{"compound": "BN", "space_group": "No. 216", "system": "uniaxial [001] strain of +3.6%", "method": "TM", "atomic volume [Å3/atom]": 6.0, "expt.": "unstrained BN (F-43m): volume = 5.91 Å³/atom (diffraction)"}
{"compound": "Si4C3Ge", "space_group": "No. 215", "system": "(001)-plane biaxial strain: -1.5%", "method": "MACE-MPA-0 (machine-learned potential)", "atomic volume [Å3/atom]": 12.6}
{"compound": "zinc-blende AlP", "space_group": "F-43m", "system": "-2.4% biaxial strain in the (111) plane", "method": "SevenNet-l3i5 (machine-learned potential)", "atomic volume [Å3/atom]": 20.1}
{"compound": "PbZrO4", "space_group": "No. 88", "method": "PET-OMat-S (machine-learned potential)", "atomic volume [Å3/atom]": 12.5}
{"compound": "CuCaSb", "space_group": "No. 194", "method": "HISS", "atomic volume [Å3/atom]": 23.7, "expt.": "volume = 23.29 Å³/atom (diffraction)"}
{"compound": "AlBNP", "space_group": "Pmm2", "method": "r²SCAN+D4", "atomic volume [Å3/atom]": 11.0}
{"compound": "stannite SnCdAg2S4", "method": "PET-MAD-S 1.6+D3(BJ) (machine-learned potential)", "atomic volume [Å3/atom]": 24.1}
{"compound": "CuAu-type InCuS2", "method": "PET-MAD-S 1.6+D3(BJ) (machine-learned potential)", "atomic volume [Å3/atom]": 20.9, "expt.": "InCuS2 (I-42d): volume = 21.22 Å³/atom (diffraction)"}
{"compound": "YScAlN3", "space_group": "P3m1", "system": "-1.6% uniaxial strain along [1-100]", "method": "N12", "atomic volume [Å3/atom]": 11.0}
{"compound": "In3Sc6P2N", "space_group": "No. 12", "method": "r²SCAN+D3(BJ)", "atomic volume [Å3/atom]": 20.0}
{"compound": "Ba5Sb3P", "space_group": "No. 36", "method": "PET-OMAD-S (machine-learned potential)", "atomic volume [Å3/atom]": 37.7}
{"compound": "LaAuZnGa2", "space_group": "I-4m2", "method": "r²SCAN", "atomic volume [Å3/atom]": 20.2}
{"compound": "ScHf3Nb2", "space_group": "P-62m", "method": "r²SCAN", "atomic volume [Å3/atom]": 21.1}
{"compound": "ferroelectric orthorhombic HfO2", "system": "uniaxial [001] strain of -4.5%", "method": "PBEsol", "atomic volume [Å3/atom]": 10.6, "expt.": "unstrained HfO2 (P21/c): volume = 11.53 Å³/atom (diffraction)"}
{"compound": "CaF2", "space_group": "Fm-3m", "method": "PBEsol0", "atomic volume [Å3/atom]": 13.2, "expt.": "volume = 13.50 Å³/atom (100 K, diffraction)"}
{"compound": "Ag5ZrSb", "space_group": "No. 123", "method": "PBEsol", "atomic volume [Å3/atom]": 19.9}
{"compound": "CaCuGa3", "space_group": "F222", "method": "r²SCAN", "atomic volume [Å3/atom]": 18.3}
{"compound": "Ge4SF6", "space_group": "R3", "system": "at 3 GPa", "method": "r²SCAN+D3(BJ)", "atomic volume [Å3/atom]": 15.6}
{"compound": "AlCsTe2", "space_group": "No. 15", "method": "HSE06", "atomic volume [Å3/atom]": 42.9}
{"compound": "SrIn3", "space_group": "R-3m", "method": "PET-OMat-S (machine-learned potential)", "remark": "doubtful: it relaxed to a cell whose proportions differ from the given one's by over 8%", "atomic volume [Å3/atom]": 31.0}
{"compound": "Ni2Cu3", "space_group": "C2/m", "method": "MACE-MPA-0 (machine-learned potential)", "atomic volume [Å3/atom]": 11.5}
{"compound": "Sn2Ag2Ca", "space_group": "No. 69", "method": "MACE-MPA-0 (machine-learned potential)", "atomic volume [Å3/atom]": 25.1}
{"compound": "Y2O2Se", "space_group": "P-3m1", "system": "+2.4% biaxial strain in the (0001) plane", "method": "PET-OMat-S (machine-learned potential)", "atomic volume [Å3/atom]": 18.0}
{"compound": "Ba2IrAgC", "space_group": "P4/mmm", "method": "MACE-MPA-0 (machine-learned potential)", "atomic volume [Å3/atom]": 27.6}
{"compound": "MoZrHf2N4", "space_group": "No. 47", "method": "HSE06", "atomic volume [Å3/atom]": 11.3}
{"compound": "Cd5Mg2STe6", "space_group": "No. 160", "system": "(0001)-plane biaxial strain: -1.2%", "method": "B3LYP+SOC", "atomic volume [Å3/atom]": 34.3}
{"compound": "BiAuKRb", "space_group": "No. 11", "method": "BEEF-vdW", "atomic volume [Å3/atom]": 40.6}
{"compound": "AlLuO3", "space_group": "No. 11", "method": "LDA", "atomic volume [Å3/atom]": 12.5}
{"compound": "Cu2GeTe3", "space_group": "Cm", "method": "PBEsol", "atomic volume [Å3/atom]": 26.2}
{"compound": "Zn3Cd3S2Se4", "space_group": "No. 156", "system": "uniaxial [1-100] strain of -0.8%", "method": "PBEsol", "atomic volume [Å3/atom]": 24.0}
{"compound": "GeO2", "space_group": "I41/amd", "method": "LDA", "atomic volume [Å3/atom]": 10.1, "expt.": "GeO2 (P42/mnm): volume = 9.20 Å³/atom (diffraction)"}
{"compound": "AgAlS2", "space_group": "R-3m", "method": "r²SCAN", "atomic volume [Å3/atom]": 19.7, "expt.": "AgAlS2 (P3m1): volume = 18.14 Å³/atom (diffraction)"}